{"compound": "hexagonal tungsten carbide", "system": "+2.4% uniaxial strain along [0001], other dimensions held", "method": "GGA-PBEsol", "computed band gap [eV]": 0.00, "experimental value": "unstrained WC (P-6m2): band gap 0 eV (a metal, no gap)"}
{"compound": "Hf2NbCN2", "space_group": "P3m1", "method": "r²SCAN", "computed band gap [eV]": 0.00}
{"compound": "Ta2MoB6", "space_group": "R-3m", "method": "GGA-PBEsol", "computed band gap [eV]": 0.00}
{"compound": "fluorite-type AuGa2", "method": "RPBE+D3", "computed band gap [eV]": 0.00, "experimental value": "band gap 0 eV (CaF2 type, a metal, no gap)"}
{"compound": "zinc-blende ZnS", "space_group": "F-43m", "system": "at 3 GPa", "method": "PBE0@PBE", "computed band gap [eV]": 4.33, "experimental value": "ZnS (cubic, F-43m) at ambient pressure: band gap 3.67 eV (298 K)"}
{"compound": "α-lithium magnesium nitride", "space_group": "F-43m", "method": "GGA-PBEsol", "computed band gap [eV]": 2.38, "experimental value": "LiMgN (alloy, Fm-3m): band gap 3.3 eV"}
{"compound": "elemental silver", "system": "-0.75% biaxial strain in the (001) plane", "method": "GGA-PBE", "computed band gap [eV]": 0.00, "experimental value": "unstrained Ag (Fm-3m): band gap 0 eV (a metal, no gap)"}
{"compound": "defect chalcopyrite HgGa2S4", "space_group": "I-4", "method": "HSE06@PBE", "computed band gap [eV]": 2.69, "experimental value": "band gap 2.84 eV (single crystal, photoelectric measurements)"}